1. Ta3Ti3C4N2 (space group P4mm), +1.2% shear deformation between [110] and [001]: PET-OMat-S (machine-learned potential) energy relative to the unstrained cell 0.614 meV/atom, shear stress 1.585 GPa
2. SiGe (space group Pmma), +2.4% biaxial strain in the (100) plane, other dimensions held: Tersoff (force field) (remark: without LO-TO splitting) top optical phonon 484 cm⁻¹ [experiment: Si0.5Ge0.5 (diamond-type random alloy, Fd-3m): highest zone-centre phonon 490 cm⁻¹ (film, 300 K, Raman scattering)]
3. cobalt blue (CoAl2O4), biaxially strained by +1.2% in the (001) plane: rigid-ion Morse (force field) (remark: without LO-TO splitting) top optical phonon 926 cm⁻¹ [experiment: unstrained CoAl2O4 (Fd-3m): highest zone-centre phonon 751 cm⁻¹ (powder, Raman)]
4. NbTaSe5 (space group Pm): MACE-MPA-0 (machine-learned potential) energy of formation -0.44 eV per atom
5. zirconium germanate (space group I-4m2), pressurized to 4 GPa: PBEsol (remark: doubtful) hole mass (harmonic mean over directions) 4.956 m_e
6. indium monosulfide (space group Pnnm): PBE volume 26.1 Å³ per atom [experiment: volume 23.29 Å³/atom (diffraction)]
7. MoSSe (space group P-6m2), -2.4% uniaxial strain along [1-100]: PBE+D3(BJ) lattice constant a 3.158 Å, lattice constant c 12.44 Å, density 6.306 g/cm³, mean distance to the nearest neighbour 2.446 Å, shortest distance from Se to its first shell of neighbours 2.499 Å, longest distance from Se to its first shell of neighbours 2.516 Å
8. NbSSe (space group R3m): LDA density of states within about 0.2 eV of the Fermi level 0.891 states/eV per atom, mean Fermi velocity 2.319 10⁵ m/s
9. GaAl5P6 (space group Cm), +3% biaxial strain in the (100) plane, other dimensions held: PBE0@PBE calculated band gap 2.81 eV
10. Hf2CN (space group P4/mmm), -1.6% biaxial strain in the (001) plane: PBE (remark: without LO-TO splitting) top optical phonon 574 cm⁻¹
11. LuYF6 (space group P2/m): LAK energy of formation -4.54 eV per atom
12. ReSnS4 (space group P2/m), pressurized to 6 GPa: LDA (remark: doubtful: the average over energy may be far from the value at the Fermi level itself, and can even change the other way) density of states within about 0.2 eV of the Fermi level 0.582 states/eV per atom
13. strontium titanate (space group P4mm), pressurized to 20 GPa: GW (G0W0@LDA) calculated smallest direct gap 3.937 eV [experiment: SrTiO3 (cubic perovskite, Pm-3m) at ambient pressure: smallest direct gap 3.75 eV (Γ-Γ)]
14. TaCoBa2O6 (space group P4/mmm): SevenNet-l3i5 (machine-learned potential) bulk modulus 116 GPa
15. SnPdNiAu (space group P3m1): PET-OMat-S (machine-learned potential) shear modulus (Hill average) 16.48 GPa, Young's modulus (Hill average) 46.81 GPa, elastic constant C11 108.1 GPa, elastic constant C12 93.75 GPa, elastic constant C13 76.50 GPa, elastic constant C33 187.1 GPa
16. NiMg2 (space group I4/mcm): PBE (remark: doubtful) density of states within about 0.2 eV of the Fermi level 0.344 states/eV per atom
17. PtSnS2Se2 (space group P3m1), +2.4% strain applied along the [1-100] axis: MACE-MPA-0+D3(BJ) (machine-learned potential) energy relative to the unstrained cell 4.313 meV/atom, uniaxial stress, positive in tension 2.616 GPa
18. Ta2Ni (space group Fm-3m), +1.6% strain applied along the [001] axis: PBEsol volume 17.1 Å³ per atom [experiment: unstrained Ta2Ni (I4/mcm): volume 15.55 Å³/atom (diffraction)]
19. Mo5W (space group P4/mmm), -0.8% strain applied along the [001] axis: PBEsol lattice constant a 3.142 Å, lattice constant c 9.334 Å, density 11.96 g/cm³, mean distance to the nearest neighbour 2.711 Å, shortest distance from Mo to its first shell of neighbours 2.709 Å, longest distance from Mo to its first shell of neighbours 2.715 Å
20. PbSn6Si3 (space group Cm): LAK (remark: doubtful: it includes the strain energy of another functional's geometry) energy of formation 0.19 eV per atom
21. TlGeI3 (space group Pm-3m): r²SCAN volume 39.5 Å³ per atom
22. AlGa2P3 (space group P3m1), under uniaxial strain of +2.4% in the [1-100] direction, other dimensions fixed: GFN1-xTB (tight binding) energy relative to the unstrained cell 4.863 meV/atom, uniaxial stress, positive in tension 2.884 GPa
23. ordered In0.5Ga0.5P0.75Sb0.25 (space group Cm): LDA volume 24.0 Å³ per atom
24. ordered Hg0.625Zn0.375S0.875Se0.125 (space group P3m1), biaxially strained by -1.5% in the (11-20) plane: PBE lattice constant a 4.069 Å, lattice constant c 26.86 Å, density 6.376 g/cm³, mean distance to the nearest neighbour 2.470 Å, shortest distance from S to its first shell of neighbours 2.337 Å, longest distance from S to its first shell of neighbours 2.567 Å
25. CdZn2Sc2O6 (space group R3m): PBEsol calculated band gap 1.21 eV
26. Sc2InGaO6 (space group R3): LDA (remark: doubtful: it includes the strain energy of another functional's geometry) energy of formation -3.10 eV per atom
27. TiPtSi2 (space group Pmn21), -1.5% biaxial strain in the (001) plane: PBE longest distance from Ti to its first shell of neighbours 2.755 Å, strain normal to the (001) plane 1.531 %
28. PbCaSn2O6 (space group P4/mmm): MACE-MPA-0 (machine-learned potential) (remark: without LO-TO splitting) top optical phonon 752 cm⁻¹
29. Ta2TiVC4 (space group Pmmm), -1.6% biaxial strain in the (010) plane: PBE density of states within about 0.2 eV of the Fermi level 0.366 states/eV per atom
30. beta-silicon nitride, under biaxial strain of +2.4% in the (0001) plane, other dimensions fixed: WC calculated band gap 4.13 eV [experiment: unstrained Si3N4 (amorphous): band gap 5.0 eV (approximate value)]
31. Ge5C (space group P-62m), biaxially strained by +2% in the (0001) plane: PET-MAD-S 1.6 (machine-learned potential) energy relative to the unstrained cell 9.440 meV/atom, mean in-plane stress, positive in tension 3.888 GPa
32. ordered LiTa0.5Nb0.5O3 (space group R3), biaxially strained by +4.5% in the (0001) plane: PBE volume 12.5 Å³ per atom